Simulation summary

Q: What does PBE give for hexagonal ordered Ta0.5Nb0.5C (P-6) (external pressure of 8 GPa)?
A: The cell volume per atom is 11.8 Å3/atom.

Task: estimate the mBJ result for 39R-SiC (R3m) (+4.5% biaxial strain in the (0001) plane).
Answer: harmonic mean of the directional hole effective masses 0.528 m_e
Measurements on unstrained SiC (α, hexagonal, P63mc) find a hole mass of 1 m_e.

Q: What does PBE give for hexagonal Mg17La2 (P63/mmc) (under biaxial strain of -2% in the (11-20) plane)?
A: The cell volume per atom is 24.1 Å3/atom.
In experiments on unstrained Mg17La2 (P63/mmc), the volume is 25.05 Å³/atom (diffraction).

Q: What does r²SCAN0 give for tetragonal lithium manganese(II) phosphate (LiMnPO4) (P-421m) (remark: not the ground state)?
A: The theoretical bandgap is 5.90 eV.

Q: What does LDA+SOC give for cubic W6PtAl (Pm-3)?
A: The theoretical bandgap is 0.00 eV.

Task: estimate the PBEsol result for TlNbO3 (Pbcm).
Answer: formation energy -2.02 eV per atom

Q: What does PBE+D3(BJ) give for rhombohedral ordered AlSe0.5S0.5 (R3m) (R3m-ordered, unlike-pair fraction 0%)?
A: The total energy minus that of the R3m configuration in which 33% of pairs are unlike is -0.121 meV per atom.

Q: What does PET-OMAD-S (machine-learned potential) give for rhombohedral AgCuAl (R3m)?
A: The cell volume per atom is 14.5 Å3/atom.

Q: What does PBEsol give for tetragonal BaPbZr2O6 (P4/mmm)?
A: The Voigt–Reuss–Hill shear modulus is 87.43 GPa, the Young's modulus E in the Hill approximation is 223.2 GPa, the second-order elastic constant C11 is 320.7 GPa, the second-order elastic constant C12 is 91.56 GPa and the second-order elastic constant C13 is 87.04 GPa.

Task: estimate the PET-OMat-S (machine-learned potential) result for monoclinic Cd3Be3S5Se (Cm) (remark: without LO-TO splitting).
Answer: highest optical phonon frequency at Γ 568 cm⁻¹

Q: What does GW (G0W0@PBE) give for monoclinic SbB3O6 (C2)?
A: The theoretical E_g^dir is 6.357 eV.

Q: What does LDA give for hexagonal InCuAl2O4 (P-6m2)?
A: The formation energy is -2.40 eV per atom.

Task: estimate the PBE result for trigonal ordered Hg0.25Zn0.75Se (P3m1).
Answer: formation energy -0.55 eV per atom

Task: estimate the PBE result for rhombohedral Ge5Si9 (R3m) (under biaxial strain of +3% in the (10-10) plane).
Answer: cell volume per atom 22.5 Å3/atom

Q: What does PBE give for rhombohedral ordered Al0.5In1.5O3 (R3) (under biaxial strain of -1% in the (10-10) plane)?
A: The c-axis lattice parameter is 14.12 Å, the density ρ is 6.562 g/cm^3, the mean nearest-neighbor separation is 2.006 Å, the min. In–1NN distance is 2.117 Å, the longest In bond length in the first coordination shell is 2.318 Å and the relative change in the (10-10) interplanar spacing is 0.835 %.

Task: estimate the PBE result for trigonal CaGaGeH (P3m1) (under biaxial strain of +1% in the (0001) plane).
Answer: wavenumber of the lowest-lying optical phonon at the Brillouin zone centre (negative if imaginary) 130.7 cm⁻¹

Q: What does PET-OMAD-S (machine-learned potential) give for hcp Mg (P63/mmc)?
A: The wavenumber of the lowest-lying optical phonon at the Brillouin zone centre (negative if imaginary) is 126.9 cm⁻¹.

Task: estimate the PBE result for orthorhombic ordered Si0.5Ge0.5 (Pmma).
Answer: formation energy 0.02 eV per atom

Q: What does r2SCAN give for an ultrathin sheet of PbHfNP (+3% in-plane biaxial strain) (remark: doubtful)?
A: The E_vac − E_CBM is 4.44 eV.

Task: estimate the HSE06 result for AlTaO4 (Cmmm).
Answer: theoretical bandgap 3.36 eV

Q: What does PBEsol give for cubic TiGe (F-43m) (remark: doubtful: the gap is so narrow that the bands may be crossed or inverted)?
A: The theoretical E_g^dir is 0.139 eV.

Q: What does rigid-ion Morse (force field) give for monoclinic ZrO2 (P21/c)?
A: The cell volume per atom is 11.8 Å3/atom.
Experiment gives it a volume of 11.73 Å³/atom (298 K, diffraction).

Q: What does SevenNet-0 (machine-learned potential) give for B2 LuIr?
A: The bulk modulus is 151 GPa.

Task: estimate the r2SCAN result for orthorhombic ordered Sn0.5Ge0.5O2 (Cmmm).
Answer: Voigt–Reuss–Hill shear modulus 118.9 GPa, Young's modulus E in the Hill approximation 304.3 GPa, polycrystalline Poisson's ratio ν (Hill average) 0.280, aggregate compressional wave velocity V_P 7.680 km/s and polycrystalline shear wave velocity 4.246 km/s

Q: What does PBE give for In2Ga2P3Sb (Cm)?
A: The density ρ is 4.729 g/cm^3, the mean nearest-neighbor separation is 2.485 Å, the lattice parameter a is 13.77 Å, the b is 4.146 Å, the c-axis lattice parameter is 7.290 Å and the cell angle beta (conventional cell) is 99.91 deg.

Task: estimate the HSE06@PBE result for cubic ordered AlSb0.75P0.25 (P-43m) (+1% uniaxial deformation along [111]).
Answer: theoretical bandgap 1.40 eV

Task: estimate the PBE result for hexagonal Pb3Ag3AsP2 (P-6) (remark: doubtful: it includes the strain energy of another functional's geometry).
Answer: formation energy 0.11 eV per atom

Q: What does r2SCAN give for trigonal ZrRuN2 (P3m1) (external pressure of 10 GPa)?
A: The N(E) within ~0.2 eV of E_F is 0.387 states/eV per atom.

Task: estimate the PBEsol result for orthorhombic ordered Hf0.25Ti0.75Si (Pmmm) (under biaxial strain of -0.5% in the (010) plane) (remark: doubtful).
Answer: strain energy per atom 0.602 meV per atom

Q: What does PBE0@PBE give for monoclinic Pb5Ge3O8 (Cm)?
A: The theoretical E_g^dir is 2.482 eV.

Q: What does PBE give for tetragonal Y2CoGa8 (P4/mmm) (ε = +2% along [001], all other strain components zero)?
A: The N(E) within ~0.4 eV of E_F is 0.372 states/eV per atom, the strain energy per atom is 3.231 meV per atom and the σ_uniaxial (tensile > 0) is 2.757 GPa.

Q: What does SevenNet-0 (machine-learned potential) give for hexagonal Ni2BiSb (P-6m2)?
A: The bulk modulus is 104 GPa.